{"formula": "Ti5Sn2", "sg": "C2/m, no. 12", "xc": "PBEsol", "G-modulus [GPa]": 61, "modulus of elasticity [GPa]": 158}
{"formula": "Mg3SeS2", "sg": "P-3m1, no. 164", "case": "temperature: 600, bands: hse06, carriers: holes, doping: 19", "xc": "AMSET without the carriers' screening of phonons (r2SCAN's bands fitted to HSE06's, without spin-orbit coupling)", "p-type carrier mobility at 600 K computed with AMSET [cm2/V·s]": 4, "AMSET hole mobility along the second-best axis at 600 K [cm2/V·s]": 6, "relative contribution of polar optical phonons to hole scattering in the pure crystal at 600 K [%]": 87, "intrinsic hole–polar-phonon scattering rate at 600 K [per ps]": 367.2, "hole drift mobility μ computed using AMSET at a carrier density of 10¹⁹ cm⁻³ and 600 K [cm2/V·s]": 4, "AMSET electrical conductivity at 600 K for a hole concentration of 10¹⁹ cm⁻³ [S/cm]": 6}
{"formula": "CaGdPt4", "sg": "F-43m, no. 216", "case": "(311) slab", "xc": "r2SCAN", "γ_surf [J m⁻²]": 1.52}
{"formula": "Na2AuSb", "sg": "Cmcm, no. 63", "xc": "r2SCAN", "lattice thermal conductivity along the a axis at room temperature from the Boltzmann transport equation with r2SCAN [W m-1 K-1]": 0.74, "BTE-calculated b-direction phonon thermal conductivity κph at room temperature in r2SCAN [W m-1 K-1]": 0.62, "c-axis phonon thermal conductivity κph at room temperature (Boltzmann transport equation, r²SCAN meta-GGA) [W m-1 K-1]": 0.91, "mean free path above which phonons carry half of the heat at room temperature (Boltzmann transport, r²SCAN) [nm]": 14.5, "isotope-pure κph at room temperature, averaged over directions (BTE, r2SCAN) [W m-1 K-1]": 0.76, "Γ_4ph/Γ_total of heat-carrying phonons at room temperature (r2SCAN, BTE) [%]": 20.6}
{"formula": "2H-SnS2", "sg": "P-3m1", "case": "temperature: 300", "xc": "Boltzmann equation in the hybrid HSE06+D3", "HSE06-BTE ⟨κl⟩ at room temperature [W m-1 K-1]": 12.06, "lattice thermal conductivity along the least conductive direction at room temperature (BTE, HSE06) [W m-1 K-1]": 3.243, "ratio of maximum to minimum directional lattice thermal conductivity at room temperature from the Boltzmann transport equation with HSE06": 5.08, "mean relative phonon linewidth at room temperature (BTE, HSE06) [%]": 1.86, "relative coherence contribution to the lattice thermal conductivity at room temperature (BTE, HSE06) [%]": 0.85, "experiment": "SnS2 (P-3m1): thermal conductivity = 3.45 W/(m K) (nanostructure, 16 nm, in the basal plane, 295 K, microfabricated thermoelectric measurement platform)"}
{"formula": "ZnGaPS", "sg": "Pmn21, no. 31", "case": "temperature: 300", "xc": "r2SCAN", "lattice thermal conductivity along the most conductive direction at room temperature (BTE, r2SCAN) [W m-1 K-1]": 32.98, "isotope-pure κph at room temperature, averaged over directions (BTE, r2SCAN) [W m-1 K-1]": 32.57, "Γ_4ph/Γ_total of heat-carrying phonons at room temperature (r2SCAN, BTE) [%]": 10.9, "mean free path above which phonons carry half of the heat at room temperature (Boltzmann transport, r²SCAN) [nm]": 545.2, "lattice thermal conductivity along the a axis at room temperature from the Boltzmann transport equation with r2SCAN [W m-1 K-1]": 32.98, "BTE-calculated b-direction phonon thermal conductivity κph at room temperature in r2SCAN [W m-1 K-1]": 29.57}
{"formula": "PtTeCl2", "sg": "P-1, no. 2", "xc": "r2SCAN+rVV10", "net spin moment [Bohr magnetons per atom]": 0.00}
{"formula": "CaCuAl4", "sg": "Cmcm, no. 63", "xc": "r2SCAN+rVV10", "volume [A^3/atom]": 17.8}